According to r2SCAN+U, sodium manganese trichloride (space group P-6c2) has a computed VBM–CBM gap of 4.81 eV.

According to HSE06, dicalcium magnesium disilicate (space group P-1) has a computed VBM–CBM gap of 6.69 eV. When Ca2MgSi2O7 (P-421m) is measured, the optical gap is 7.0 eV (roughly, between 10 K and room temperature, from the excitation spectra of Eu²⁺).

According to HSE06, LiNdS2 (space group P4/mmm) (remark: 4f levels left out) has a computed VBM–CBM gap of 0.96 eV.

At the HSE06 level, InAlSe3 (space group R3m) shows a computed VBM–CBM gap of 1.80 eV.

At the HSE06 level, TlOH·H2O (space group Cmc21) shows a computed VBM–CBM gap of 4.02 eV.

At the rev-vdW-DF2 level, K2PtBr4 (space group P4/mmm) shows a computed VBM–CBM gap of 1.24 eV.

According to HSE06, Cs2KAg2Cl5 (space group Immm) has a computed VBM–CBM gap of 3.58 eV.

At the r2SCAN level, TiGeSi (space group Fdd2) shows a computed VBM–CBM gap of 0.00 eV.

According to r2SCAN+U, Ca5Mn2O8 (space group Immm) has a computed VBM–CBM gap of 1.46 eV.

According to HSE06, Tl2Hg3Se3S (space group Cc) has a computed VBM–CBM gap of 1.87 eV.

According to HSE06, anti-Ruddlesden-Popper Ca4Sb2O (space group I4/mmm) has a computed VBM–CBM gap of 1.54 eV.

According to r2SCAN+rVV10, HgB2O3F (space group R-3) has a computed VBM–CBM gap of 3.50 eV.

At the HSE06 level, Sr2Sb2O2S3 (space group C2/m) shows a computed VBM–CBM gap of 1.65 eV. When Sr2Sb2O2S3 (P21/c) is measured, the band gap is 2.44 eV (powder, diffuse reflectance).

At the PBE level, FeTiTa2O8 (space group P2) shows a computed VBM–CBM gap of 0.08 eV.

At the PBE level, ScNbMn2Ge2 (space group Pmn21) shows a computed VBM–CBM gap of 0.00 eV.

According to r2SCAN, YNi2 (space group Fd-3m) has a computed VBM–CBM gap of 0.00 eV.

According to r2SCAN, Gd2Rh11H7 (space group P4/mmm) has a computed VBM–CBM gap of 0.00 eV.

At the HSE06 level, barium bromide iodide (space group P3m1) shows a computed VBM–CBM gap of 4.92 eV. Measurements on BaIBr (Pnma) find a band gap of 5.58 eV (measured exciton peak).

At the r2SCAN level, AuUO4 (space group P2_1/c) shows a computed VBM–CBM gap of 0.19 eV.

At the GW (G0W0 from r2SCAN) level, Cd2GeSe4 (space group I-4) shows a computed VBM–CBM gap of 2.17 eV.

At the HSE06 level, K3RhF6 (space group Fm-3m) shows a computed VBM–CBM gap of 4.75 eV.

At the HSEsol level, Cu2PdCl4 (space group P-1) shows a computed VBM–CBM gap of 1.70 eV.

According to r2SCAN, InAlTeO6 (space group P2) has a computed VBM–CBM gap of 2.68 eV.

According to DD-r2SCANH with spin-orbit coupling, Th(SO4)2 (space group I4/m) has a computed VBM–CBM gap of 9.56 eV.

According to HSE06, LiBaFeSe3 (space group C2/m) has a computed VBM–CBM gap of 2.08 eV.

At the r2SCAN+rVV10 level, LiSmB4O8 (space group P2_12_12) (remark: 4f levels left out) shows a computed VBM–CBM gap of 6.26 eV.

At the PBE level, SrNiO2 (space group Cmcm) shows a computed VBM–CBM gap of 0.00 eV.

At the HSE06 level, BaSrF4 (space group P4mm) shows a computed VBM–CBM gap of 8.52 eV.

According to r2SCAN, Ca2EuP2 (space group P-3m1) has a computed VBM–CBM gap of 0.05 eV.

According to r2SCANh, RbLi3TiS4 (space group P-43m) has a computed VBM–CBM gap of 3.82 eV.

At the HSE06 level, LiCrTcO4 (space group Cmc21) shows a computed VBM–CBM gap of 2.32 eV.

According to r2SCAN+rVV10, TlSrBr3 (space group Cmcm) has a computed VBM–CBM gap of 3.97 eV.